{"formula": "SiO₂", "sg": "I4₁/amd", "case": "-0.5% uniaxial strain along [100]", "measured": "unstrained SiO2 (P42/mnm): optical gap = 8.75 eV (single crystal, 290 K, optical absorption threshold)", "xc": "DD-RSH-CAM", "calculated minimum direct band gap [eV]": 11.84}